Computed values

Q: What does PET-OMat-S (machine-learned potential) give for HfNi6Ge3Si3 (P-6m2)?
A: The E_form is -0.40 eV per atom.

Task: estimate the MACE-MPA-0 (machine-learned potential) result for Mg3GaAlO6 (R3m) (+0.5% uniaxial strain along [0001]).
Answer: energy difference ΔE with respect to the unstrained lattice 0.187 meV/atom and uniaxial stress σ (positive in tension) 1.065 GPa

Task: estimate the HSE06@PBE result for NaBiSe2 (No. 166).
Answer: computed min. direct gap 1.829 eV

Q: What does PBEsol give for SiGe (No. 6)?
A: The shortest Si nearest-neighbour distance is 2.358 angstrom and the maximum first-shell bond length around silicon is 2.416 angstrom.

Task: estimate the MACE-MPA-0 (machine-learned potential) result for V2MnCoSb2 (No. 160).
Answer: E_form -0.12 eV per atom

Task: estimate the r²SCAN result for CaCdSn6S8 (No. 111).
Answer: E_form -0.42 eV per atom

Q: What does PBE give for HfZr3S8 (No. 115)?
A: The orientationally averaged effective hole mass (harmonic average) is 0.388 mₑ.

Task: estimate the SevenNet-l3i5 (machine-learned potential) result for BaPbZr2O6 (No. 123).
Answer: incompressibility 149 GPa

Task: estimate the r2SCAN+rVV10 result for Sb3AsSe3 (No. 160) (+1.2% uniaxial strain along [1-100]) (remark: doubtful).
Answer: orientationally averaged effective hole mass (harmonic average) 0.958 mₑ

Q: What does PBEsol give for La3Sn (No. 221)?
A: The E_form is -0.53 eV per atom.

Task: estimate the LDA result for MgZnO2 (P3m1).
Answer: a-axis length 3.231 angstrom, cell parameter along the c axis 5.070 angstrom, ρ 4.407 g/cc, average nearest-neighbour interatomic distance 1.951 angstrom, shortest Zn nearest-neighbour distance 1.958 angstrom and maximum first-shell bond length around zinc 1.959 angstrom

Q: What does MACE-MPA-0 (machine-learned potential) give for SnSiO4 (No. 216)?
A: The lowest q = 0 optical phonon frequency ν_opt (minus sign if imaginary) is -131.8 cm-1.

Q: What does PBEsol give for Ca2TiPbO6 (P4/mmm)?
A: The m_e* is 0.22 mₑ.

Q: What does PBE give for HfSiC2 (No. 156) (on the lattice of TiSiC2)?
A: The computed min. direct gap is 0.795 eV.

Task: estimate the SevenNet-0 (machine-learned potential) result for Fe3Co4PtPd4 (No. 25) (remark: without LO-TO splitting).
Answer: highest-frequency Γ mode without LO–TO splitting 210 cm-1

Task: estimate the PET-OMAD-S (machine-learned potential) result for zirconium titanate (No. 65) (-0.5% biaxial strain in the (001) plane).
Answer: atomic volume 11.4 Å³ per atom

Task: estimate the SevenNet-0 (machine-learned potential) result for BaLuAl4Ge4 (No. 10).
Answer: E_form -0.36 eV per atom

Task: estimate the PBE result for Ni2Al5 (No. 166) (+1.6% biaxial strain in the (0001) plane).
Answer: electronic DOS in a window of about ±0.2 eV centered on the Fermi energy 0.393 states/eV per atom

In experiments on unstrained HfO2 (phase not stated), the smallest direct gap is 5.9 eV.
Q: What does HSE06 give for antipolar orthorhombic hafnia (on the lattice of TiO2)?
A: The computed min. direct gap is 5.350 eV.

Task: estimate the PBEsol result for VMnO3 (No. 155).
Answer: E_form -1.92 eV per atom

Q: What does rSCAN give for L12 TaCo3 (Pm-3m)?
A: The electronic DOS in a window of about ±0.2 eV centered on the Fermi energy is 0.689 states/eV per atom and the ⟨v_F⟩ is 3.108 10⁵ m/s.

Task: estimate the LDA result for Au3Ag4In5 (P3m1).
Answer: electronic DOS in a window of about ±0.4 eV centered on the Fermi energy 0.343 states/eV per atom

Task: estimate the PBEsol result for Ga2Al2PAs3 (Cm) (+2% uniaxial strain along [100]).
Answer: a-axis length 13.43 angstrom, cell length b 3.964 angstrom, cell parameter along the c axis 6.843 angstrom, ρ 4.165 g/cc, average nearest-neighbour interatomic distance 2.418 angstrom and shortest P nearest-neighbour distance 2.384 angstrom

Task: estimate the r2SCANh result for In4GaSb3As2 (No. 44) (on the lattice of In4GaSb3P2).
Answer: computed min. direct gap 0.690 eV

As measured, LiGaO2 (Pna21) has a band gap of 5.6 eV (powder, optical band gap).
Task: estimate the HSE06@PBE result for lithium gallium oxide (No. 65).
Answer: computed min. direct gap 4.388 eV

Q: What does PBE give for ZrTa2Co3B5 (No. 194)?
A: The magnetic moment per atom is 0.00 μB/atom.

Task: estimate the r²SCAN result for Li4BaMgSi2 (No. 25) (-1.2% biaxial strain in the (100) plane).
Answer: atomic volume 20.7 Å³ per atom

Task: estimate the MACE-MPA-0 (machine-learned potential) result for Ba2TiPbO6 (P4/mmm).
Answer: Hill shear modulus 73.31 GPa, aggregate Young's modulus Y (VRH) 185.6 GPa, elastic stiffness constant C11 235.4 GPa, elastic stiffness constant C12 81.03 GPa, elastic stiffness constant C13 83.54 GPa and elastic stiffness constant C33 221.7 GPa

Task: estimate the HSE06@PBE result for Zn2Al2O5 (No. 194).
Answer: computed band gap 4.05 eV

Task: estimate the PBE result for lithium osmate (No. 167).
Answer: atomic volume 10.1 Å³ per atom

Q: What does r²SCAN give for Al6NP3Sb2 (No. 156)?
A: The electronic DOS in a window of about ±0.4 eV centered on the Fermi energy is 0.075 states/eV per atom.

Q: What does vdW-DF2 give for SiWO5 (No. 107) (at 3 GPa)?
A: The atomic volume is 15.2 Å³ per atom.